Simulation summary

| compound | space group | functional | result | experiment |
|---|---|---|---|---|
| Na2PdH4 | I4/mmm, no. 139 | r²SCAN | average volume per atom 12.9 Å³/atom | - |
| CuCrS2 | R3m, no. 160 | r²SCAN | calculated direct band gap 1.25 eV | CuCrS2 (R3m): smallest direct gap = 1.21 eV (nanostructure, UV-vis-NIR absorption) |
| NiInF3 | Pm-3m | r2SCAN+U | theoretical density 5.63 g/cm^3; energy relative to competing phases 193 meV atom⁻¹ | - |
| SrAcMnFeO6 | F-43m | r²SCAN | calculated electronic band gap 0.79 eV | - |